Simulation summary

| crystal | space group | functional | atomic volume [Å3/atom] | experiment |
|---|---|---|---|---|
| GaAgTeS | Pmm2, no. 25 | r2SCAN+rVV10 | 25.4 | - |
| GeI₂ (germanium diiodide) | R3̄m, no. 166 | r2SCAN+rVV10 | 35.7 | GeI2 (P-6m2): volume 32.94 Å³/atom (diffraction) |
| NiMg₂Nd | Cmcm, no. 63 | r²SCAN | 22.5 | - |
| In3TaSe4 | I-43m | r2SCAN+rVV10 | 29.4 | - |
| Tb6Ni2Pb | Immm | r²SCAN | 25.9 | - |
| Ni₂ErTb₂ | C2/m, no. 12 | r²SCAN | 22.1 | - |
| Pt₂USi₂ | P4/nmm, no. 129 | r²SCAN | 17.5 | volume 17.07 Å³/atom (diffraction) |
| Na2Pt2O3 | I41/amd | r²SCAN | 15.3 | - |
| NiLuAs | F4̄3m, no. 216 | r²SCAN | 17.6 | - |
| GaZnAuPd | P4/nmm, no. 129 | r²SCAN | 15.1 | - |
| InCoO₃ | P2₁/m, no. 11 | r2SCAN+U | 11.1 | - |
| MgErNaCl₆ | Fdd2, no. 43 | r2SCAN+rVV10 | 25.9 | - |